{"formula": "SrTiO₃", "sg": "Cmcm, No. 63", "experiment": "SrTiO3 (Pm-3m): formation enthalpy -1671 kJ/mol (298 K, Kubaschewski's thermochemical tables)", "xc": "r²SCAN+rVV10", "formation energy [eV per atom]": -3.44}
{"formula": "malanite (CuPt₂S₄)", "xc": "r2SCAN meta-GGA", "formation energy [eV per atom]": -0.40}
{"formula": "Sr₂Pd₆Tl", "sg": "C2/m, No. 12", "xc": "r2SCAN meta-GGA", "formation energy [eV per atom]": -0.49}
{"formula": "BaSc₂Te₄", "sg": "Pnma, No. 62", "xc": "r²SCAN+rVV10", "formation energy [eV per atom]": -1.67}
{"formula": "HfIrGe", "sg": "Pnma, No. 62", "xc": "r2SCAN meta-GGA", "formation energy [eV per atom]": -0.90}
{"formula": "Re₃Ga₂", "sg": "P-3m1, No. 164", "xc": "r2SCAN meta-GGA", "formation energy [eV per atom]": 0.16}
{"formula": "MgHg₂", "sg": "I4/mmm, No. 139", "experiment": "formation enthalpy -60.5 kJ/mol (298 K, Knudsen effusion mass spectrometry)", "xc": "GGA-PBE", "formation energy [eV per atom]": -0.14}
{"formula": "Sr₅La₇Cu₁₂O₃₆", "sg": "C2, No. 5", "xc": "r2SCAN meta-GGA", "formation energy [eV per atom]": -1.98}
{"formula": "AgAlSe₂", "sg": "P3m1, No. 156", "xc": "r²SCAN+rVV10", "formation energy [eV per atom]": -0.64}
{"formula": "Y2Pd2Cd", "sg": "P4/mbm", "xc": "r2SCAN meta-GGA", "formation energy [eV per atom]": -0.82}
{"formula": "ZrCo₂Si₂", "sg": "I4/mmm, No. 139", "xc": "r2SCAN meta-GGA", "formation energy [eV per atom]": -0.74}
{"formula": "KAs₄O₆Cl", "sg": "P6/mmm, No. 191", "xc": "optB86b-vdW", "formation energy [eV per atom]": -1.45}
{"formula": "Ba₃GeO₅", "sg": "I4/mcm, No. 140", "xc": "r2SCAN meta-GGA", "formation energy [eV per atom]": -2.74}
{"formula": "SbB3O6", "sg": "C2", "xc": "r2SCAN meta-GGA", "formation energy [eV per atom]": -2.29}
{"formula": "YbThIr", "sg": "Cmcm, No. 63", "xc": "r²SCAN+rVV10", "formation energy [eV per atom]": -0.68}
{"formula": "Al₄Hf₃S₁₂", "sg": "C2/m, No. 12", "xc": "r²SCAN+rVV10", "formation energy [eV per atom]": -1.48}
{"formula": "CsLiIr4Ge4", "sg": "P4/mmm", "xc": "GGA-PBE", "formation energy [eV per atom]": -0.34}
{"formula": "NaCuO2", "sg": "Cmcm", "xc": "r2SCAN meta-GGA", "formation energy [eV per atom]": -1.14}
{"formula": "SrHF", "sg": "P4/nmm, No. 129", "xc": "r2SCAN meta-GGA", "formation energy [eV per atom]": -2.44}
{"formula": "SnB₂O₅", "sg": "C2, No. 5", "xc": "r2SCAN meta-GGA", "formation energy [eV per atom]": -2.12}
{"formula": "Li₂RuGe", "sg": "F-43m, No. 216", "xc": "GGA-PBEsol", "formation energy [eV per atom]": -0.25}
{"formula": "Sr₃Ca₃IrPt₂", "sg": "P-62m, No. 189", "xc": "r2SCAN meta-GGA", "formation energy [eV per atom]": -0.62}
{"formula": "SmPdAu₂", "sg": "I4/mmm, No. 139", "xc": "r2SCAN meta-GGA", "formation energy [eV per atom]": -0.75}
{"formula": "Pb2O(SO4)", "sg": "C2/m", "experiment": "formation enthalpy -1182 kJ/mol (lanarkite, 298 K)", "xc": "r2SCAN meta-GGA", "formation energy [eV per atom]": -1.53}
{"formula": "Ba₃Nb₈O₁₃", "sg": "I4/mmm, No. 139", "xc": "r²SCAN+rVV10", "formation energy [eV per atom]": -2.74}
{"formula": "LaPd₂Ga₃", "sg": "P6/mmm, No. 191", "xc": "r2SCAN meta-GGA", "formation energy [eV per atom]": -0.80}
{"formula": "BaZnBr4", "sg": "Pnna", "xc": "r²SCAN+rVV10", "formation energy [eV per atom]": -1.78}
{"formula": "TaAu₂", "sg": "P4/nmm, No. 129", "xc": "r2SCAN meta-GGA", "formation energy [eV per atom]": -0.10}
{"formula": "CuAlTeSe", "sg": "I2₁2₁2₁, No. 24", "xc": "r²SCAN+D4", "formation energy [eV per atom]": -0.54}
{"formula": "CsZrNi2P2", "sg": "P-3m1", "xc": "r2SCAN meta-GGA", "formation energy [eV per atom]": -0.82}
{"formula": "Ti₅(CN₂)N₅", "sg": "P4/mmm, No. 123", "xc": "r2SCAN meta-GGA", "formation energy [eV per atom]": -1.44}
{"formula": "NpOBr", "sg": "P4/nmm", "xc": "r2SCAN meta-GGA", "formation energy [eV per atom]": -2.90}